Simulation summary

PET-OMat-S (machine-learned potential) run on CrN (chromium nitride) (I4/mmm) finished: cell volume per atom = 9 Å^3/atom; vs experiment: CrN (Fm-3m): volume = 8.92 Å³/atom (diffraction)
rigid-ion Morse (force field) run on ZrTiO4 (zirconium titanate) (P2/c), (010) in-plane biaxial strain of +2% finished: cell volume per atom = 13 Å^3/atom
PBEsol run on SnGe7 (Cm), -1% biaxial strain in the (001) plane finished: near-Fermi-level density of states (DOS, window half-width ≈ 0.2 eV) = 0.032 states/eV per atom, total energy per atom referenced to zero strain = 2.099 meV per atom, average in-plane normal stress (+ tensile, − compressive) = -1.285 GPa
PBEsol run on hexagonal molybdenum disilicide, +2.4% [1-100] uniaxial strain, lateral dimensions fixed finished: lowest q = 0 optical phonon frequency ν_opt (minus sign if imaginary) = 190.7 cm-1
PET-OMAD-S (machine-learned potential) run on AsZr3 (P6_3/mmc) finished: lowest q = 0 optical phonon frequency ν_opt (minus sign if imaginary) = 13.36 cm-1
PBEsol run on TiN2S6 (Fdd2) (remark: doubtful: the gap is so narrow that the bands may be crossed or inverted) finished: calculated band gap Eg = 0.1 eV
LDA run on AlGa3N4 (P-43m), (110) in-plane biaxial strain of +1% finished: mass density = 5.490 g/cm3, avg. NN distance rNN = 1.909 Å, shortest Ga–neighbor distance in the first coordination shell = 1.937 Å, distance from gallium to the furthest atom in its first coordination sphere = 1.946 Å, strain along the (110) plane normal = -0.541 %
PBE run on La3O6Y (P3m1), under uniaxial strain of -2% in the [1-100] direction finished: total energy per atom referenced to zero strain = 1.059 meV per atom, uniaxial stress (tension positive) = -1.166 GPa
PBE+rVV10L run on WFe (Cmmm) finished: magnetic moment = 0.0 μB/atom
r2SCAN run on Ba3Hf2SnO9 (P4/mmm) finished: direction-averaged hole mass mh (harmonic mean) = 1.346 m_0
PBEsol run on AgAs2NiSr (I-4m2), +2% biaxial strain in (001), no Poisson relaxation finished: avg. NN distance rNN = 2.703 Å, shortest Sr–neighbor distance in the first coordination shell = 3.338 Å, distance from strontium to the furthest atom in its first coordination sphere = 3.420 Å
PBEsol run on Al3CoIr2 (C2/m), +2.4% [010] uniaxial strain, lateral dimensions fixed finished: magnetic moment = 0.0 μB/atom
r2SCAN run on As6Ca5Ga2 (Pbam), P = 0.5 GPa finished: distance from gallium to the furthest atom in its first coordination sphere = 2.677 Å, relative volume change = -0.923 %
GFN1-xTB (tight binding) run on Ge9Si (I-4m2), sheared by +3.6% between the [001] and [100] axes finished: total energy per atom referenced to zero strain = 3.953 meV per atom, shear component of the stress tensor = 1.459 GPa
GFN1-xTB (tight binding) run on Ge11Sn3 (Cm) finished: cell volume per atom = 26 Å^3/atom
PBEsol run on NbPZr (Pnma), (001) in-plane biaxial strain of +2.4% finished: length of lattice vector a = 6.993 Å, unit cell dimension b = 3.625 Å, c-axis lattice parameter = 8.123 Å, mass density = 6.938 g/cm3, avg. NN distance rNN = 2.616 Å, shortest Nb–neighbor distance in the first coordination shell = 2.544 Å; vs experiment: NbPZr (Pnma): a = 6.886, b = 3.571, c = 8.337 Å (diffraction, on the paper's own axes)
PBE run on MgZn2O3 (P3m1) finished: length of lattice vector a = 3.295 Å, c-axis lattice parameter = 15.73 Å, mass density = 4.560 g/cm3, avg. NN distance rNN = 1.997 Å
LDA+U run on LiCdCoF6 (P-31c), spins alternating (0001) planes (remark: doubtful: it includes the strain energy of another functional's geometry) finished: ΔE vs. the FM-initialized calculation = -3.19 meV per Co atom
HSEsol run on Ba2O6SnZr (Fm-3m) finished: calculated minimum direct energy gap = 5.944 eV; vs experiment: BaZr0.5Sn0.5O3 (alloy, Pm-3m): band gap = 4.2 eV (UV-vis diffuse reflectance at room temperature)
LDA run on InGaTe2, sheet (remark: doubtful) finished: average electron effective mass = 0.28 m_0
LDA run on Mn3O8V (R-3m), under uniaxial strain of +0.75% in the [11-20] direction (remark: doubtful: the average over energy may be far from the value at the Fermi level itself, and can even change the other way) finished: degree of spin polarisation around EF = 6.81 %
PBEsol run on A15 GaNb3 finished: cell volume per atom = 17 Å^3/atom; vs experiment: volume = 17.21 Å³/atom (diffraction)
PBE run on Ag9AuIn2 (Cmmm), (001) in-plane biaxial strain of +1.2% finished: length of lattice vector a = 6.013 Å, unit cell dimension b = 18.05 Å, c-axis lattice parameter = 4.131 Å, mass density = 10.35 g/cm3, avg. NN distance rNN = 2.954 Å, shortest Au–neighbor distance in the first coordination shell = 2.936 Å
PET-MAD-S 1.6+D3(BJ) (machine-learned potential) run on rhombohedral aluminum carbide (R-3m), (0001) in-plane biaxial strain of +1.5% (remark: without LO-TO splitting) finished: highest-frequency Γ mode without LO–TO splitting = 884 cm-1; vs experiment: unstrained Al4C3 (R-3m): highest zone-centre phonon = 864.4 cm⁻¹ (powder, Raman)
PBE+U run on AlCu3O8V3 (C2/m) finished: calculated lowest unoccupied minus highest occupied band energy on the Brillouin-zone sampling grid (can exceed the band gap, 0 if smaller than 0.1 eV) = 0.00 eV
PBEsol run on rutile niobium dioxide finished: near-Fermi-level density of states (DOS, window half-width ≈ 0.2 eV) = 0.509 states/eV per atom
LDA run on AlGaPSb (P3m1) finished: cell volume per atom = 24 Å^3/atom
PBEsol run on Ag3Ni3Sn2 (Pm), under uniaxial strain of -1.6% in the [100] direction finished: near-Fermi-level density of states (DOS, window half-width ≈ 0.2 eV) = 0.484 states/eV per atom, total energy per atom referenced to zero strain = 0.984 meV per atom, uniaxial stress (tension positive) = -1.056 GPa
LDA run on Cu2InAlTe4 (I-4), +2.4% uniaxial strain along [110] finished: average electron effective mass = 0.05 m_0
PBE+D3(BJ) run on HfSeTe (P21/m) finished: mass density = 7.890 g/cm3, avg. NN distance rNN = 2.730 Å
PBE run on wurtzite cadmium telluride (P6_3mc), P = 1 GPa finished: relative volume change = -2.619 %
SevenNet-l3i5 (machine-learned potential) run on N2NbZr (P4/mmm), (110) in-plane biaxial strain of -3.6% finished: lowest q = 0 optical phonon frequency ν_opt (minus sign if imaginary) = 92.26 cm-1